Computed values

[PET-OMat-S (machine-learned potential)] hexagonal MoN4TaW2 (11-20) (space group P-6m2), 4.3-Å-thick slab: surface formation energy = 2.21 J/m²
[PET-OMat-S (machine-learned potential)] tetragonal C2Hf4N3Zr (space group I4mm): V/N = 12.1 Å3/atom
[GAM] trigonal C3N4Ti2W5 (space group P3m1): density of states N(E) averaged over approximately E_F ± 0.4 eV = 0.377 states/eV per atom
[PET-OMAD-S (machine-learned potential)] Ti3B4 (space group C2/m), Sn substituting for Ti (7-fold site), 1 in 15: energy of substitution = 3.51 eV
[DFT-r2SCAN] tetragonal Cu5Rh (space group P4/mmm): density of states N(E) averaged over approximately E_F ± 0.2 eV = 0.637 states/eV per atom
[DFT-PBEsol] BaPt2Zn4, film with its surfaces parallel to the (100) planes, approximately 8 Å thick, indexed in the ordered unit cell, with Ga on the outermost Zn sites: work function = 3.92 eV
[DFT-HSE06] rhombohedral zinc metasilicate (space group R3m): calculated largest E_g near the Fermi energy = 3.995 eV, calculated ε(lowest unoccupied) − ε(highest occupied) = 3.995 eV
[DFT-r2SCAN] trigonal Pb6Se5Te (10-10) (space group P-3m1), 7.5-Å-thick slab: nearest-neighbor distance averaged over all atoms = 2.863 Å, slab thickness between the outermost nuclei = 6.573 Å, shortest interatomic distance = 2.820 Å
[DFT-r2SCAN] orthorhombic potassium aurate(III) (space group Cmcm): V/N = 19.1 Å3/atom; vs experiment: KAuO2 (Pmmm): volume 15.75 Å³/atom (diffraction)
[r²SCAN+rVV10] NbIr (space group P4/mmm), Hf substituting for Nb, 1 in 16: energy of substitution = -0.58 eV
[PET-MAD-S 1.6 (machine-learned potential)] monoclinic CdGe2Hg3Te8 (space group C2): B_0 = 24 GPa
[DFT-r2SCAN] monoclinic Al5As3GaP3 (space group Pm), neutral Ga_Al center (site 2 of 5), periodic cell with 24 atoms: average outward breathing displacement of the defect's nearest neighbours = 0.003 Å, maximum change in position of a host atom = 0.006 Å
[DFT-HSE06] Cu2ZnGeTe4 (space group I-4), P substituting for Cu (site 2 of 2), 1 in 8: energy of substitution = 3.23 eV
[DFT-r2SCAN] tetragonal In5Pt (space group I4/mcm): unit-cell parameter a = 7.107 Å, lattice parameter c = 10.99 Å, density = 9.205 g/cm3, nearest-neighbor distance averaged over all atoms = 2.884 Å, shortest interatomic distance = 2.747 Å
[DFT-r2SCAN] monoclinic Fe5Ge2RuSiTi3 (space group Cm): V/N = 12.0 Å3/atom
[DFT-HSE06] trigonal Al2InP2Sb (11-20) (space group P3m1), 4.1-Å-thick slab: calculated E_g^dir = 2.514 eV
[r²SCAN+D3(BJ)] 4Hb-tantalum disulphide, Li_Ta center (site 2 of 2), 1/12 substitution: unit-cell parameter a = 3.364 Å, lattice parameter c = 23.47 Å, average distance from the dopant site to its 6 nearest neighbors = 2.564 Å, change in average atomic volume = 0.052 %
[HSEsol] tetragonal CCOC (space group I4/mmm): calculated bandgap energy = 0.00 eV; vs experiment: optical gap 2.04 eV (charge-transfer peak in steady-state reflectivity at room temperature)
[DFT (LDA)] cubic FeIr2Mg (110) (space group Fm-3m), 8.5-Å-thick slab: density of states N(E) averaged over approximately E_F ± 0.2 eV = 0.975 states/eV per atom, spin polarization near the Fermi level = 13.54 %, maximum local spin moment = 2.844 Bohr magnetons
[DFT-PBEsol] tetragonal Ca2IrLaSr (space group P4/mmm): ΔE_f = -0.24 eV/atom
[DFT-r2SCAN] trigonal Co8Ni3Rh5 (space group P3m1), Fe_Co center (site 4 of 8), with 12.5% iron: density of states N(E) averaged over approximately E_F ± 0.4 eV = 0.974 states/eV per atom, spin polarization near the Fermi level = -41.16 %, total magnetic moment per cell = 20.08 Bohr magnetons, maximum local spin moment = 3.027 Bohr magnetons
[DFT-HSE06] monoclinic F8NiPd2 (100) (space group C2/m), 13.4-Å-thick slab (remark: not the ground state; doubtful): net magnetization = 0.12 μB/atom
[DFT-r2SCAN] orthorhombic Ca6SnZn5 (space group Immm): unit-cell parameter a = 5.190 Å, cell parameter along the b axis = 7.421 Å, lattice parameter c = 15.62 Å, density = 3.787 g/cm3, nearest-neighbor distance averaged over all atoms = 3.154 Å, shortest interatomic distance = 3.145 Å
[DFT-r2SCAN] La9Al3N2 (space group P-3m1), Cd substituting for Al (site 2 of 2), 1 in 6: energy of substitution = 0.17 eV
[DFT-PBEsol] tetragonal La4Mg3Sc (110) (space group P4/mmm), 5.5-Å-thick slab (remark: doubtful: the cells may differ in a second way, such as a distortion that only some of them made, so their differences needn't come from the stated change): work function = 2.99 eV
[DFT-HSE06] orthorhombic AsCdPSr2 (space group Cmc21): ΔE_f = -1.06 eV/atom
[DFT-HSE06] tetragonal AgCdCuSiTe4 (space group I-4), substitutional vanadium impurity at the silicon site, 1/5 substitution: calculated ε(lowest unoccupied) − ε(highest occupied) = 0.981 eV, total magnetic moment per cell = 1 Bohr magnetons, maximum local spin moment = 1.813 Bohr magnetons
[DFT-PBEsol] monoclinic AlGa2P2Sb (space group Cm) (remark: doubtful): static dielectric constant κ = 14.0
[mBEEF] hexagonal Au2Nb (space group P6/mmm), Re_Au center, with 5.56% rhenium: density of states N(E) averaged over approximately E_F ± 0.4 eV = 0.407 states/eV per atom
[LAK] rhombohedral CuGe2InO6 (space group R3): density of states N(E) averaged over approximately E_F ± 0.4 eV = 0.663 states/eV per atom
[BEEF-vdW] tetragonal BaP2RhTi (100) (space group I-4m2), 5.9-Å-thick slab (remark: doubtful: it includes the strain energy of another functional's geometry): surface formation energy = 1.39 J/m²
[DFT-PBEsol] Al3Cr, film with its surfaces parallel to the (0001) planes, thickness: approx. 9 Å: net magnetization = 0.43 μB/atom